Computed values

Formula & Symmetry & System & Theory & Remark & Result & measured \\
\hline
Zr$_6$IrSb$_2$ & P31m & neutral Sb-on-Zr antisite (14-fold site), 27-atom cell & DFT-HSE06 & - & electronic density of states near the Fermi level (within about 0.4 eV) 0.526 states/eV per atom & - \\
BaSn$_2$Ge & I-42m & - & DFT-HSE06 & - & electronic density of states near the Fermi level (within about 0.4 eV) 0.403 states/eV per atom; Hill shear modulus 21.70 GPa; VRH-averaged elastic modulus E 54.81 GPa; frequency of the highest optical mode at Γ in the computed cell 173.8 1/cm; Poisson's ratio (Voigt–Reuss–Hill average) 0.263; v$_L$ (polycrystal) 3.264 km/s & - \\
Zr2TiPt9 & P-3m1 & - & EAM (force field) & - & S-wave velocity of the polycrystalline material 0.933 km/s; θ$_D$^el 123.9 K & - \\
Hf5Te4 & I4/m & (110) surface, 22.5 Å film & DFT-r2SCAN & - & electron work function 3.48 eV & - \\
Rb2AgBr3 & Pnma & neutral Br vacancy (site 2 of 3), 48-atom cell, from the pure elements & DFT-PBEsol & doubtful & E$_{form}$ 3.54 eV & - \\
K$_4$RuN$_6$O$_{12}$ & R-3 & neutral N vacancy, 46-atom cell & DFT-PBEsol & - & cell spin magnetic moment 1 μB; maximum local spin moment 0.301 μB & - \\
FeCoSb$_4$(110) surface & P2/m & 8.4 Å film & DFT-HSE06 & - & calculated electronic band gap 0.00 eV & - \\
AuInBi & P3m1 & - & DFT-r2SCAN & - & a 4.702 Å; unit-cell parameter c 12.41 Å & - \\
K$_2$Mo$_3$As$_3$ & P-6m2 & - & optB86b-vdW & - & electronic density of states near the Fermi level (within about 0.4 eV) 0.544 states/eV per atom & - \\
HfZrTi2Se8 & - & sheet & DFT-r2SCAN & - & ionization potential 5.66 eV & - \\
BaReF$_6$ & R-3m & - & DFT-PBEsol & - & V/N 14.7 A^3/atom & - \\
CrPS$_3$Te & C2/m & - & r2SCAN+rVV10 & - & V/N 23.4 A^3/atom & - \\
Hf4InC2As & P-6m2 & (11-20) surface, 8.3 Å film & DFT-HSE06 & - & electronic density of states near the Fermi level (within about 0.2 eV) 0.334 states/eV per atom & - \\
YInSnBr$_6$(11-20) surface & P312 & 11.1 Å film & DFT-HSE06 & - & calculated smallest direct gap 3.511 eV & - \\
BaSr$_2$Cu & R3m & Sr-site K (site 2 of 2), 1 in 14 & DFT-HSE06 & - & substitutional energy 0.69 eV & - \\
red lead (Pb$_3$O$_4$) & - & Pb-site Cr (6-fold site), 1 in 12 & DD-RSH-CAM & doubtful & calculated largest spacing between adjacent energy levels near the Fermi level 2.349 eV & undoped Pb3O4 (red lead, P42/mbc): band gap = 2.14 eV \\
CeRh2Ge2 & I4/mmm & (100) surface, 6.2 Å film & DFT-HSE06 & doubtful: it includes the strain energy of another functional's geometry & surface energy γ 1.61 J/m2 & - \\
Lu2O2S & P-3m1 & - & SCAN+rVV10 & - & calculated largest spacing between adjacent energy levels near the Fermi level 3.364 eV; calculated E$_{LUMO}$ − E$_{HOMO}$ 3.364 eV & optical gap = 4.48 eV (at an unstated temperature, by diffuse reflectance, on a powder) \\
CsCuF3 & P4/mbm & (100) surface, 12.9 Å film & DFT-r2SCAN & - & EA 5.57 eV & - \\
Cs$_2$ReFBr$_5$(100) surface & I4mm & 14.9 Å film & SevenNet-l3i5 (machine-learned potential) & not the ground state & surface energy γ 0.03 J/m2 & - \\
NaMnSi$_2$O$_6$ & C2/c & Mn-site Pt, 1 in 4 & PBEsol+DMFT & - & largest long-lived d-shell local moment in the paramagnetic state 4.828 μB; largest unscreened (instantaneous) d-shell local moment 4.844 μB & - \\
Ga$_3$AlSe$_2$S$_2$ & P3m1 & neutral Al vacancy, 32-atom cell, from the pure elements & r2SCAN+D3(BJ) & - & E$_{form}$ 3.35 eV & - \\
SrLaCuSe3 & P21/m & (010) surface, 10.3 Å film & DFT-HSE06 & - & calculated electronic band gap 2.00 eV & - \\
Mg$_4$Sc$_3$Ag & P4/mmm & - & r2SCAN+SOC & - & calculated electronic band gap 0.00 eV & - \\
BaSrCu$_2$Ge$_6$ & Amm2 & - & DFT (LDA) & - & V/N 19.5 A^3/atom & - \\
SrAu$_3$Ag$_2$ & P6/mmm & neutral Ag-on-Au antisite, 36-atom cell, from the pure elements & r2SCAN+SOC & doubtful: it includes the strain energy of another functional's geometry & E$_{form}$ 0.35 eV & - \\
TiTaPt$_2$Al$_4$ & Pmm2 & neutral Pt vacancy (next to 6 Al, 2 Pt, 2 Ta and 2 Ti), 32-atom cell & HSEsol & - & electronic density of states near the Fermi level (within about 0.4 eV) 0.471 states/eV per atom & - \\
V5Al4 & I4/mmm & (110) surface, 18.4 Å film & DFT-HSE06 & - & calculated electronic band gap 0.00 eV & - \\
rhombohedral La$_2$Ni$_7$ & - & - & r2SCAN+rVV10 & doubtful: it includes the strain energy of another functional's geometry & formation energy from the elements -0.26 eV atom⁻¹ & La2Ni7 (P63/mmc): formation enthalpy = -216 kJ/mol \\
BaAgBiTe$_3$(010) surface & P2$_1$/m & 9.0 Å film & r2SCAN+rVV10 & - & surface energy γ 0.52 J/m2 & - \\
Pb5Sn2S7 & P-1 & neutral Pb vacancy (site 3 of 3), 28-atom cell, from the pure elements & DFT-PBEsol & - & E$_{form}$ 1.66 eV & - \\
Li$_5$PS & P4/mmm & neutral S vacancy, 56-atom cell, from the pure elements & DFT-r2SCAN & - & E$_{form}$ 4.99 eV & - \\